Task: estimate the r²SCAN+D3(BJ) result for Nb2WVO8 (Cmmm) (remark: not the ground state).
Answer: volume 11.2 Å^3/atom

Q: What does GGA-PBEsol give for GaHg₂Pt₂ (Immm)?
A: The volume is 18.4 Å^3/atom.

Task: estimate the HISS+SOC result for AsW (I4₁md).
Answer: volume 15.8 Å^3/atom

Q: What does GGA-PBEsol give for FeHf₅ (C2/m) ([001] axis strained uniaxially by +1.5%)?
A: The volume is 19.4 Å^3/atom.

Q: What does GGA-PBEsol give for HfNTa₂ (Cmc2₁)?
A: The volume is 15.1 Å^3/atom.

Q: What does GGA-PBEsol give for Pt3Cu4 (R3m) (at 1.5 GPa)?
A: The volume is 13.1 Å^3/atom.

Task: estimate the rVV10 result for Al3N2As (R32).
Answer: volume 20.5 Å^3/atom

Task: estimate the GGA-PBEsol result for Si₂Tc₃Te₆ (P3̄1c).
Answer: volume 22.8 Å^3/atom

Q: What does LAK give for AlC₂PbTi₄ (P6̄m2)?
A: The volume is 15.1 Å^3/atom.

Q: What does r²SCAN+D3(BJ) give for In4Se3S (P3m1)?
A: The volume is 28.8 Å^3/atom.

Task: estimate the DFT-LDA result for 1T-CrTe₂.
Answer: volume 23.2 Å^3/atom

Task: estimate the PET-OMat-S (machine-learned potential) result for La₄OPb₂ (I4/mmm) ([100] axis strained uniaxially by -3.6%).
Answer: volume 30.2 Å^3/atom

Task: estimate the TM result for Pd₃Sn₇ (Im3̄m).
Answer: volume 21.9 Å^3/atom

Q: What does r²SCAN give for Hf₂NiPt (P2₁/m)?
A: The volume is 17.3 Å^3/atom.

Task: estimate the r²SCAN result for N₂SiSn (Ima2) (at p = 5 GPa).
Answer: volume 12.2 Å^3/atom

As measured, Mg2O4Si (Imma) has a volume of 9.61 Å³/atom (diffraction).
Q: What does GGA-PBEsol give for wadsleyite (Mg₂O₄Si) (Imma)?
A: The volume is 9.7 Å^3/atom.

Task: estimate the DFT-LDA result for RbMgBiCl6 (P312) (at 3 GPa).
Answer: volume 25.7 Å^3/atom

Q: What does optB88-vdW give for FeLaSi (P4/nmm)?
A: The volume is 19.9 Å^3/atom.

Experiment gives C6H8O4 (P1) at ambient pressure a volume of 9.21 Å³/atom (293 K, diffraction).
Q: What does rVV10 give for C₆H₈O₄ (P1) (at p = 3 GPa)?
A: The volume is 7.7 Å^3/atom.

Q: What does GGA-PBEsol give for W3Mo2N5 (Cm) (-0.5% biaxial strain in the (001) plane)?
A: The volume is 10.0 Å^3/atom.

In the lab, Np (Pnma) shows a volume of 19.22 Å³/atom (diffraction).
Task: estimate the GGA-PBEsol result for Np (Im3̄m).
Answer: volume 16.9 Å^3/atom

Task: estimate the PET-OMAD-S (machine-learned potential) result for Ge₄Ru₄Zr₃ (Immm).
Answer: volume 16.2 Å^3/atom

Task: estimate the GGA-PBEsol result for HfSb (R3m).
Answer: volume 23.6 Å^3/atom

Task: estimate the PET-OMat-S (machine-learned potential) result for Ni₇Si (P6̄m2).
Answer: volume 10.7 Å^3/atom